DFT results

HSEsol run on Cs2RbInI4 (P2/m), neutral Rb-on-Cs antisite (site 2 of 2), 32-atom cell finished: computed widest gap near the Fermi level = 3.624 eV, computed gap between filled and empty levels = 3.624 eV
GGA-PBEsol run on M-yttrium tantalate, Ir_Ta center, 1 in 4 (remark: doubtful) finished: computed widest gap near the Fermi level = 1.515 eV [experiment: undoped YTaO4 (C2/c): band gap = 5.0 eV (transmittance)]
GGA-PBEsol run on Cu1 F6 Ge1 (P1̄, no. 2), V_Cu⁰ center, 32-atom cell finished: computed widest gap near the Fermi level = 3.610 eV, computed gap between filled and empty levels = 0.000 eV
HSE run on CaZn2TeO6 (R3), Al substituting for Zn (site 1 of 2), 1 in 8 finished: computed widest gap near the Fermi level = 3.362 eV, computed gap between filled and empty levels = 0.000 eV
HISS run on TlSnCl3 (R-3) finished: computed widest gap near the Fermi level = 4.535 eV, computed gap between filled and empty levels = 4.535 eV
HSE run on Ba1 Br1 Cl1 (Pnma, no. 62), V_Br⁰ center, 24-atom cell finished: computed widest gap near the Fermi level = 4.434 eV, computed gap between filled and empty levels = 0.874 eV, net spin moment of the cell = 1 μB, largest spin moment on one atom = 0.038 μB
r2SCAN+rVV10 run on F4 K2 O2 Ru1 (C2/m, no. 12), N_O center, 1 in 8 finished: computed widest gap near the Fermi level = 0.821 eV, computed gap between filled and empty levels = 0.821 eV
GW (G₀W₀@r2SCAN) run on Al1 Ga2 N4 Sc1 (Amm2, no. 38) finished: computed widest gap near the Fermi level = 3.735 eV, computed gap between filled and empty levels = 3.735 eV
HSE run on Bi2 Mn1 Te4 (P1̄, no. 2), Sn_Bi center (6-fold site), 1 in 8 (remark: not the ground state; doubtful: the moment doesn't fit the electron count, so bands are partly filled on this k-mesh) finished: computed widest gap near the Fermi level = 0.604 eV, computed gap between filled and empty levels = 0.000 eV, net spin moment of the cell = 19.5 μB, largest spin moment on one atom = 4.403 μB [experiment: undoped Bi2 Mn1 Te4 (R-3m): band gap = 0.17 eV (single crystal, 30 K, infrared interband onset)]
HSE run on As2 Ga5 In1 P4 (Pm, no. 6) finished: computed widest gap near the Fermi level = 1.700 eV, computed gap between filled and empty levels = 1.700 eV
DD-r2SCANH run on SrTaNO2 (I4cm) finished: computed widest gap near the Fermi level = 3.318 eV, computed gap between filled and empty levels = 3.318 eV [experiment: SrTaNO2 (tetragonal perovskite, I4/mcm): band gap = 2.1 eV (powder, diffuse reflectance)]
N12-SX run on Al5 In1 Sb6 (Pm, no. 6) finished: computed widest gap near the Fermi level = 1.684 eV, computed gap between filled and empty levels = 1.684 eV
BEEF-vdW run on Cr1 O12 Te1 W2 (P1, no. 1) finished: computed widest gap near the Fermi level = 1.778 eV, computed gap between filled and empty levels = 1.778 eV
r2SCAN0 run on ordered HgS₀.₂₅Se₀.₇₅ (Pmm2, no. 25), Se_S⁰ center, 32-atom cell finished: computed widest gap near the Fermi level = 0.846 eV, computed gap between filled and empty levels = 0.846 eV
HSE06+D3(BJ) run on In4TeSe2S (Pm) finished: computed widest gap near the Fermi level = 1.019 eV, computed gap between filled and empty levels = 1.019 eV
B1WC run on Ba1 Fe1 I1 O6 (P312, no. 149), Baᵢ⁰ center, 27-atom cell (remark: not the ground state; doubtful) finished: computed widest gap near the Fermi level = 0.609 eV
B3LYP run on Ag1 F6 Na1 (R3̄, no. 148), V_Na⁰ center, 32-atom cell finished: computed widest gap near the Fermi level = 2.797 eV, computed gap between filled and empty levels = 0.000 eV, net spin moment of the cell = 1 μB, largest spin moment on one atom = 0.119 μB
HSE run on Au1 Na2 Sb1 (Cmcm, no. 63) finished: computed widest gap near the Fermi level = 0.624 eV, computed gap between filled and empty levels = 0.624 eV
HSE run on Ga2AlSb3 (Cm), neutral Sb vacancy (next to 2 Al and 2 Ga), 36-atom cell finished: computed widest gap near the Fermi level = 0.416 eV, computed gap between filled and empty levels = 0.000 eV
GGA-PBEsol run on Cd1 S1 Te2 Zn2 (I4̄m2, no. 119), V_Te⁰ center, 30-atom cell finished: computed widest gap near the Fermi level = 1.184 eV, computed gap between filled and empty levels = 1.184 eV
B3PW91 run on ZrTeS4 (Pmn21), Br substituting for S (site 1 of 4), 1 in 16 (remark: doubtful: the moment doesn't fit the electron count, so bands are partly filled on this k-mesh) finished: computed widest gap near the Fermi level = 1.030 eV, computed gap between filled and empty levels = 0.000 eV, net spin moment of the cell = 0.500 μB, largest spin moment on one atom = 0.163 μB
r2SCAN0 run on ilmenite nickel titanium oxide, Mo_Ti center, 25% Mo (remark: not the ground state; doubtful) finished: computed widest gap near the Fermi level = 2.638 eV, computed gap between filled and empty levels = 2.638 eV, net spin moment of the cell = 6 μB, largest spin moment on one atom = 1.757 μB
HSE run on Pb7 S4 Se3 (C2/m, no. 12), S_Se⁰ center (site 1 of 2), 42-atom cell finished: computed widest gap near the Fermi level = 0.804 eV, computed gap between filled and empty levels = 0.804 eV
B3PW91 run on Ag4 B1 C23 F20 (Imm2, no. 44) finished: computed widest gap near the Fermi level = 2.335 eV, computed gap between filled and empty levels = 1.634 eV, largest spin moment on one atom = 0.190 μB
r2SCAN+rVV10 run on CdI2-type SiS2 (P-3m1) finished: computed widest gap near the Fermi level = 1.703 eV, computed gap between filled and empty levels = 1.703 eV
CAM-B3LYP run on InAsO₄ (indium(III) arsenate) (I4₁/amd, no. 141), V_In⁰ center, 36-atom cell (remark: doubtful) finished: computed widest gap near the Fermi level = 5.156 eV, computed gap between filled and empty levels = 5.156 eV, net spin moment of the cell = 1 μB, largest spin moment on one atom = 0.726 μB
HSE run on WSe₂ (tungsten diselenide), Sc_W center in a sheet, 14.3% Sc (remark: doubtful: the run may have ended in a false, metastable or unconverged electronic or spin state) finished: computed widest gap near the Fermi level = 0.630 eV, largest spin moment on one atom = 0.250 μB
r²SCAN run on Co1 Ni2 Rb2 S4 (Fmmm, no. 69), Co_Ni⁰ center, 36-atom cell finished: computed widest gap near the Fermi level = 0.577 eV, computed gap between filled and empty levels = 0.577 eV
GW (G₀W₀@r2SCAN) run on CrGaB2O6 (R-3), neutral B vacancy, 40-atom cell (remark: doubtful) finished: computed widest gap near the Fermi level = 1.679 eV
GGA-PBEsol run on AuGaS2 (R-3m), As substituting for S, 1 in 14 finished: computed widest gap near the Fermi level = 0.327 eV, computed gap between filled and empty levels = 0.000 eV
HSE run on Al3 As5 B2 (I4̄m2, no. 119), Ge_B center, 1 in 10 finished: computed widest gap near the Fermi level = 0.977 eV, computed gap between filled and empty levels = 0.000 eV
HSE run on Hg1 Pb2 S5 Sn2 (Cm, no. 8) finished: computed widest gap near the Fermi level = 1.046 eV, computed gap between filled and empty levels = 1.046 eV